trigonal SnSi<sub>5</sub>C<sub>6</sub> [P3m1] was studied in GFN1-xTB (tight binding), where its elastic constant C13 equals 82.83 GPa, its elastic constant C33 equals 425.7 GPa and its elastic constant C44 equals 96.18 GPa. Within DFT-PBEsol, tetragonal Pb<sub>3</sub>ZrTi<sub>2</sub>O<sub>9</sub> [P4mm] (remark: doubtful: it relaxed to a cell whose proportions differ from the given one's by over 8%) is found to have a formation energy of -2.47 eV/atom. tetragonal NbRu<sub>2</sub>Co [P4/mmm] was studied in MACE-MPA-0 (machine-learned potential), where its elastic constant C44 equals 127.0 GPa, its Poisson's ratio (Hill average) equals 0.336, its longitudinal speed of sound in a polycrystal equals 5.996 km/s, its transverse speed of sound in a polycrystal equals 2.983 km/s and its elastic Debye temperature equals 413.5 K. Within DFT (LDA), rhombohedral ScGa<sub>2</sub>AlO<sub>6</sub> [R3] is found to have a lattice constant a of 4.971 Å, a lattice constant c of 13.45 Å, a density of 5.321 g/cm³ and a mean distance to the nearest neighbour of 1.906 Å. Within SCAN, Sc2LuAlO6 [P-6m2] is found to have a mean electron effective mass of 0.59 m_e. Within PBEsol+D3(BJ), hexagonal silicon nitride [P6<sub>3</sub>/m] (P = 20 GPa, starting from P63) is found to have a calculated band gap of 4.42 eV. Experimentally, Si3N4 (amorphous) at ambient pressure has a band gap of 5.0 eV (298 K). A sheet of AgBiCl4 was studied in DFT (LDA), where its mean electron effective mass equals 0.52 m_e. orthorhombic KTlAl<sub>2</sub>F<sub>8</sub> [Cmmm] was studied in hybrid DFT (HSE06), where its calculated band gap equals 6.38 eV. orthorhombic HfTaN<sub>2</sub> [Amm2] (uniaxial strain ∥ [001]: +3%) was studied in DFT-PBEsol, where its density of states within about 0.4 eV of the Fermi level equals 0.318 states/eV per atom, its energy relative to the unstrained cell equals 14.40 meV/atom and its uniaxial stress, positive in tension equals 14.07 GPa. Within AM05, rhombohedral ordered Cd<sub>0.6</sub>Hg<sub>0.4</sub>Te [R3m] is found to have a formation energy of -0.30 eV/atom. tetragonal HfZr<sub>2</sub>NbO<sub>8</sub> [I-4] was studied in DFT-PBE, where its formation energy equals -3.16 eV/atom. Within DFT-PBEsol, tetragonal BaLi<sub>2</sub>Se<sub>2</sub> [I4/mmm] is found to have a hole mass (harmonic mean over directions) of 0.538 m_e. Within CHGNet 0.3.0 (machine-learned potential), cubic MgCrO<sub>3</sub> [Pm-3m] is found to have a volume of 10.7 Å³/atom. Within DFT-PBE, TaW2Mo3C6 [P3m1] (+1.5% biaxial strain in the (0001) plane, other dimensions held) is found to have a density of states within about 0.4 eV of the Fermi level of 0.304 states/eV per atom, an energy relative to the unstrained cell of 11.93 meV/atom and a mean in-plane stress, positive in tension of 11.57 GPa. Within MACE-MPA-0 (machine-learned potential), Cd2Zn4S3Te3 [Cm] is found to have a formation energy of -0.56 eV/atom. orthorhombic SnWO<sub>5</sub> [Pmc2<sub>1</sub>] was studied in PET-OMAD-S (machine-learned potential), where its shear modulus (Hill average) equals 29.45 GPa, its Young's modulus (Hill average) equals 66.85 GPa, its Poisson's ratio (Hill average) equals 0.135, its longitudinal speed of sound in a polycrystal equals 3.489 km/s, its transverse speed of sound in a polycrystal equals 2.266 km/s and its elastic Debye temperature equals 294.7 K. Within HSE06@PBE, monoclinic AlBN<sub>2</sub> [Pm] (+1.2% equibiaxial strain in (001)) is found to have a calculated smallest direct gap of 4.483 eV. A 2D sheet of gallium(II) selenide (isotropic in-plane strain of +1%) was studied in DFT (LDA), where its energy relative to the unstrained cell equals 1.775 meV/atom and its mean in-plane stress, positive in tension equals 0.921 N/m. CsCl-type thallium(I) iodide was studied in PW91, where its volume equals 38.9 Å³/atom. As measured, TlI (Pm-3m) has a volume of 36.99 Å³/atom (diffraction). Within DFT-PBEsol, a 2D sheet of calcium chloride (in-plane uniaxial ε = +1.5%, ⊥ shortest lattice translation) (remark: doubtful) is found to have a hole mass (harmonic mean over directions) of 3.123 m_e. Within DFT-PBEsol, orthorhombic ordered W<sub>0.2</sub>Mo<sub>0.8</sub>C [Amm2] (+0.8% equibiaxial strain in (001)) is found to have a calculated band gap of 0.00 eV. Within DFT-PBEsol, hexagonal lithium niobite [P6<sub>3</sub>/mmc] (+1% equibiaxial strain in (11-20)) (remark: without LO-TO splitting) is found to have a highest zone-center phonon frequency of 696 cm-1. Within GFN1-xTB (tight binding), hexagonal silicon carbide [P6<sub>3</sub>/mmc] is found to have a volume of 9.6 Å³/atom. Experiment gives SiC (R3m) a volume of 10.34 Å³/atom (diffraction). Within DFT-PBEsol, Cd4Hg4S7Se [Pm] (+1% biaxial strain in the (001) plane) is found to have a lattice constant a of 6.863 Å, a lattice constant b of 4.211 Å, a lattice constant c of 14.26 Å, a density of 6.265 g/cm³, a mean distance to the nearest neighbour of 2.547 Å and a shortest distance from Hg to its first shell of neighbours of 2.541 Å.